tetragonal BaScSiF (space group P4/nmm), biaxially strained by -0.75% in the (100) plane by optB88-vdW -> computed bandgap energy 0.54 eV
tetragonal Ag2BiGaSe4 (space group I-4) by DFT-LDA -> computed bandgap energy 0.89 eV
monoclinic LaNbO4 (lanthanum niobate) (space group C2/m) by DD-PBE0 -> computed bandgap energy 5.36 eV; vs observed: LaNbO4 (C2/c): optical gap = 4.35 eV (from a fit that allows for excitons, at an unstated temperature, by diffuse reflectance, on a powder)
orthorhombic CO2 (carbon dioxide) (space group Pnma), P = 2 GPa by HSE06+D3 -> computed bandgap energy 8.54 eV
tetragonal Ta5W (space group P4/mmm) by HSE -> computed bandgap energy 0.00 eV
zircon scandium vanadate, P = 4 GPa by r²SCAN -> computed bandgap energy 3.05 eV; vs observed: ScVO4 (I41/amd) at ambient pressure: optical gap = 3.49 eV (77 K, lowest band of the luminescence excitation spectrum)
delta′-NbN (space group P63/mmc), +1.6% uniaxial strain along [0001], other dimensions held by HSE12 -> computed bandgap energy 0.00 eV; vs observed: unstrained NbN (Fm-3m): band gap = 0 eV (a metal, no gap)
orthorhombic LaSeCl (space group Pnma), in the LaTeCl lattice by GW (G0W0 from r²SCAN) -> computed bandgap energy 3.24 eV